Co2FeGa in No. 225 by r2SCAN0 => volume 12.6 Å³/atom; vs expt.: volume 11.80 Å³/atom (diffraction)
rutile SnO2 by vdW-DF2 => elastic constant C33 333 GPa, elastic constant C44 77.9 GPa, elastic constant C66 165 GPa; vs expt.: C33 449.6 GPa (cassiterite (rutile structure), 298 K), C44 103.1 GPa (cassiterite (rutile structure), 298 K), C66 207.4 GPa (cassiterite (rutile structure), 298 K)
black orthorhombic CsPbI3 by HSE06 hybrid DFT => lattice constant a 9.004 Å, lattice constant b 12.514 Å, lattice constant c 8.814 Å; vs expt.: a = 10.455, b = 4.801, c = 17.773 Å (powder X-ray diffraction, on the paper's own axes)
beta-UO3 by vdW-DF2 => lattice constant a 4.183 Å, lattice constant b 14.553 Å, lattice constant c 10.949 Å, cell angle β 91.89 degrees